Simulation summary

At the DFT-r2SCAN level, Ca5AuZn4 in P4/mmm shows a volume per atom of 24.2 Å^3/atom.

According to r2SCAN+U+rVV10, Cs₃NiCl₅ in No. 12 has a volume per atom of 33.0 Å^3/atom.

According to DFT-r2SCAN, La(CN₂)F in No. 11 has a volume per atom of 13.5 Å^3/atom.

According to DFT-r2SCAN, CoPt2Ge4 in C2/m has a volume per atom of 16.0 Å^3/atom.

At the DFT-r2SCAN level, Ba₂AuZn₆Ga in No. 12 shows a volume per atom of 22.8 Å^3/atom.

According to r2SCAN+rVV10, NiCoP₂S₆ in No. 5 has a volume per atom of 18.7 Å^3/atom.

At the DFT-r2SCAN level, Mg2RhSi3 in P63/mmc shows a volume per atom of 16.0 Å^3/atom.

At the r2SCAN+rVV10 level, CsBiP₂S₆ in No. 4 shows a volume per atom of 26.3 Å^3/atom.

In experiments on Cu3Mo2O8(OH)2 (P21/c), the volume is 12.34 Å³/atom (diffraction). According to r2SCAN+U, lindgrenite (Cu₃Mo₂O₈(OH)₂) has a volume per atom of 12.3 Å^3/atom.

According to DFT-r2SCAN, Ba6IrPt2Au in R3 has a volume per atom of 39.5 Å^3/atom.

According to r2SCAN+rVV10, AsP₃ in No. 6 has a volume per atom of 21.1 Å^3/atom.

At the DFT-r2SCAN level, Hf₂ZrPt₂ in No. 127 shows a volume per atom of 19.5 Å^3/atom.

According to DFT-r2SCAN, Sm₂CF₂ in No. 164 has a volume per atom of 15.9 Å^3/atom.

According to DFT-r2SCAN, Y5Rh6In in Immm has a volume per atom of 19.3 Å^3/atom.

According to DFT-r2SCAN, WMoSn in No. 139 has a volume per atom of 18.7 Å^3/atom.

At the r2SCAN+rVV10 level, CsSnICl2 in P21/m shows a volume per atom of 37.5 Å^3/atom.